DFT results

PbBiTe2Br (Pnma)
functional: r2SCAN+rVV10
theoretical density: 7.05 g/cm^3
energy above the lowest-energy combination of other phases: 91 meV/atom
cohesion energy: 2.89 eV per atom

RbLi3Br4 (Pmn21)
functional: r2SCAN+rVV10
V/N: 29.0 Å3/atom

NiMn₂F₆ (C2/c, No. 15)
functional: r2SCAN+U
V/N: 12.2 Å3/atom

Gd2ScAs2 (P4/mbm)
functional: GGA-PBE
ΔH_f: -1.21 eV per atom

Ag₂PdBr₆ (P3̄1m, No. 162)
functional: HSE
computed bandgap energy: 0.55 eV

åkermanite-type Sr₂CuSi₂O₇
functional: r²SCAN
V/N: 13.9 Å3/atom

L12 Fe3Pt (Pm-3m)
functional: GGA-PBE
computed bandgap energy: 0.00 eV

Sr₃Sn₄O₅Se₆ (Cm, No. 8)
functional: r²SCAN
net magnetization: 0.00 Bohr magnetons per atom

RuReO₄ (Pc, No. 7)
functional: GGA-PBEsol
V/N: 10.5 Å3/atom

Mn₂IrPt (P4/mmm, No. 123)
functional: r²SCAN
net magnetization: 0.00 Bohr magnetons per atom

K₂PdH₆ (Fm3̄m, No. 225), start: HSE06
functional: G0W0 from HSE06
minimum direct G0W0 band gap (HSE06 starting point): 6.43 eV
E_g^dir − E_g (HSE06+G0W0): 0.16 eV

LiBO₂ (Pca2₁, No. 29)
functional: r²SCAN
computed bandgap energy: 8.85 eV
experimental value: LiBO2 (P21/c): optical gap 7.56 eV (vacuum-UV transmission cutoff)